DFT results

YLu2Hg3 [P4/mmm] was studied in SevenNet-l3i5 (machine-learned potential), where its volume equals 25.0 Å3/atom.
C4O6 [P2_1/c, monoclinic] was studied in DFT-PBEsol (remark: doubtful: it includes the strain energy of another functional's geometry), where its ΔH_f equals -0.74 eV per atom.
TaNa2CsSe4 [I-42m, tetragonal] was studied in DFT-PBEsol, where its wavenumber of the lowest-lying optical phonon at the Brillouin zone centre (negative if imaginary) equals 35.29 cm-1.
Within GW (G0W0 from HSE06), C20H10N2 [P-1, triclinic] is found to have a calculated energy gap of 2.65 eV.
Within DFT (LDA), L10 FePt (remark: not the ground state) is found to have a DOS near E_F (about ±0.4 eV) of 1.222 states/eV per atom and a largest local magnetic moment (spin contribution) of 2.808 μB. When FePt (P4/mmm) is measured, the ordered moment is 2.8 μB (for Fe, by neutron diffraction, on a bulk sample).
Within HSE06+D3, HfSe3 [P2_1/m, monoclinic] (uniaxial strain ∥ [100]: -1%) is found to have a longest Se–neighbour distance in the first coordination sphere of 2.836 Å and a mean ε_trans of 0.099 %.
Within DFT-PBEsol, AlKSe2 [I4/mcm, tetragonal] ((001) biaxial strain, ε = +1.2%) is found to have an energy at which optical absorption first reaches 10 per micrometre of 3.698 eV, a 589 nm reflectivity of 19.11 %, an optical constant n at 589 nm of 2.553, a k (589 nm) of 0.000, an optical constant n at 193 nm of 1.955 and a k (193 nm) of 2.036.
GaInB2P4 [P1, triclinic] was studied in PET-OMat-S (machine-learned potential), where its ΔH_f equals -0.05 eV per atom.
Mg4Sn3S7 [Imm2] (at 0.5 GPa) was studied in r2SCAN+D3(BJ)-ATM, where its volume equals 20.5 Å3/atom.
ReNb2Te6 [C2/m, monoclinic] was studied in TM (remark: doubtful: it includes the strain energy of another functional's geometry), where its ΔH_f equals -0.35 eV per atom.
Within SevenNet-0 (machine-learned potential), PbMn3Ge2 [P6/mmm, hexagonal] is found to have a single-crystal elastic constant C44 of 47.18 GPa, a polycrystalline Poisson's ratio ν (Hill average) of 0.274, a longitudinal sound velocity v_l (polycrystalline) of 4.192 km/s, an aggregate shear-wave velocity V_S of 2.339 km/s and a Debye temperature Θ_D from the average sound velocity of 301.2 K.
Within DFT-PBEsol, Hf4C3Se [Cmmm, orthorhombic] is found to have a Debye temperature Θ_D from the average sound velocity of 458.2 K.